Calculated properties

Within MACE-MPA-0 (machine-learned potential), InAl$_{5}$N$_{5}$P (space group P3m1) is found to have a volume of 12.8 Å^3/atom.
orthorhombic caesium lead bromide (space group Pnma) (+2.4% biaxial strain in the (001) plane) was studied in PBEsol, where its volume equals 37.6 Å^3/atom. Experimentally, unstrained CsPbBr3 (Pnma) has a volume of 39.66 Å³/atom (293 K, diffraction).
B$_{2}$NP (space group P3m1) (+2% uniaxial strain along [0001]) was studied in PBEsol, where its volume equals 8.8 Å^3/atom.
Within PBE, ordered Hg$_{0.5}$Zn$_{0.5}$Se (space group P3m1) (at 1 GPa) is found to have a volume of 26.5 Å^3/atom.
Within PET-OMat-S (machine-learned potential), scheelite calcium wolframate is found to have a volume of 13.6 Å^3/atom. As measured, it has a volume of 13.02 Å³/atom (298 K, diffraction).
Within PET-OMAD-S (machine-learned potential), YSc$_{6}$InN$_{8}$ (space group C2/m) (-1.5% biaxial strain in the (001) plane) is found to have a volume of 11.5 Å^3/atom.
Within PBEsol, ordered Si$_{0.5}$Ge$_{0.5}$O$_{2}$ (space group I4$_{1}$md) (+2% uniaxial strain along [001]) is found to have a volume of 8.7 Å^3/atom.
AuCu3-type YIn$_{3}$ was studied in PBEsol, where its volume equals 23.6 Å^3/atom. Measurements on YIn3 (Pm-3m) find a volume of 24.33 Å³/atom (diffraction).
Within GFN1-xTB (tight binding), indium mononitride (space group F-43m) (-4.5% biaxial strain in the (001) plane) is found to have a volume of 16.7 Å^3/atom. Experimentally, unstrained InN (P63mc) has a volume of 15.39 Å³/atom (diffraction).
BiInGa$_{2}$O$_{6}$ (space group R3) was studied in PBE, where its volume equals 12.4 Å^3/atom.
Within PET-OMAD-S (machine-learned potential), ordered CdS$_{0.125}$Se$_{0.5}$Te$_{0.375}$ (space group P3m1) is found to have a volume of 29.9 Å^3/atom.
Within MACE-MPA-0 (machine-learned potential), Chevrel-phase BaMo$_{6}$S$_{8}$ (-0.5% biaxial strain in the (0001) plane) is found to have a volume of 19.8 Å^3/atom. In the lab, unstrained BaMo6S8 (R-3) shows a volume of 19.54 Å³/atom (177 K, diffraction).
Within PBEsol, cadmium metastannate (space group C2/m) is found to have a volume of 14.0 Å^3/atom.
Within vdW-DF-cx, In (space group Fm-3m) is found to have a volume of 26.0 Å^3/atom. As measured, In (I4/mmm) has a volume of 26.02 Å³/atom (diffraction).
boron nitride (space group P6$_{3}$/mmc) was studied in MACE-MPA-0 (machine-learned potential), where its volume equals 5.4 Å^3/atom. In the lab, BN (F-43m) shows a volume of 5.91 Å³/atom (diffraction).
Within PBE, YInAl$_{2}$O$_{6}$ (space group R32) (-1% biaxial strain in the (0001) plane) is found to have a volume of 10.2 Å^3/atom.
Hf3Mo3C2N4 (space group P3m1) (+0.75% biaxial strain in the (11-20) plane) was studied in PET-MAD-S 1.6 (machine-learned potential), where its volume equals 11.3 Å^3/atom.
SnPtS$_{4}$ (space group P-3m1) (+1.5% biaxial strain in the (0001) plane) was studied in PET-OMAD-S+D3(BJ) (machine-learned potential) (remark: doubtful: it relaxed to a cell whose proportions differ from the given one's by over 8%), where its volume equals 18.4 Å^3/atom.
Within r2SCAN, BaSrNb2O6 (space group Fm-3m) (+1.5% biaxial strain in the (001) plane) is found to have a volume of 13.8 Å^3/atom.
Within PET-OMat-S (machine-learned potential), BaAg$_{5}$ (space group P6/mmm) (-1.6% biaxial strain in the (0001) plane) is found to have a volume of 23.1 Å^3/atom. Measurements on unstrained BaAg5 (P6/mmm) find a volume of 21.94 Å³/atom (diffraction).
Mo (space group Im-3m) (-1.2% uniaxial strain along [111]) was studied in PET-OMAD-S (machine-learned potential), where its volume equals 15.3 Å^3/atom. Experiment gives unstrained Mo (Im-3m) a volume of 15.57 Å³/atom (diffraction).
RuWO$_{5}$ (space group I4mm) was studied in MACE-MPA-0 (machine-learned potential), where its volume equals 17.7 Å^3/atom.
Ta$_{3}$Co$_{8}$Al (space group C2/m) (at 3 GPa) was studied in EAM (force field), where its volume equals 12.5 Å^3/atom.
Within MACE-MPA-0 (machine-learned potential), Sc$_{2}$InN$_{3}$ (space group C2/m) (C2/m order with 44% unlike pairs) is found to have a volume of 11.9 Å^3/atom.
Within PET-OMat-S (machine-learned potential), L21 Ni$_{2}$ZnGe is found to have a volume of 12.3 Å^3/atom.
LiLaVO$_{4}$ (space group P4/nmm) (no spin) was studied in r2SCAN+rVV10, where its volume equals 11.4 Å^3/atom.
Within LDA, ordered Sn$_{0.25}$Si$_{0.25}$Ge$_{0.5}$ (space group P3m1) (at 3 GPa) is found to have a volume of 22.8 Å^3/atom.
Within WC, Li6CoMnN4 (space group I222) (remark: doubtful) is found to have a volume of 8.8 Å^3/atom.
Within PW91, molybdenum diboride (space group P6$_{3}$/mmc) (at 8 GPa) is found to have a volume of 9.0 Å^3/atom. In the lab, MoB2 (P6/mmm) at ambient pressure shows a volume of 8.36 Å³/atom (diffraction).
MnAu$_{2}$ (space group I4/mmm) (at 10 GPa) was studied in CHGNet 0.3.0 (machine-learned potential), where its volume equals 15.9 Å^3/atom.
Within PBE+D3(BJ), SbB$_{3}$N$_{4}$ (space group Imm2) is found to have a volume of 13.1 Å^3/atom.
Within PBE, CsMnAs (space group P4/nmm) is found to have a volume of 37.4 Å^3/atom.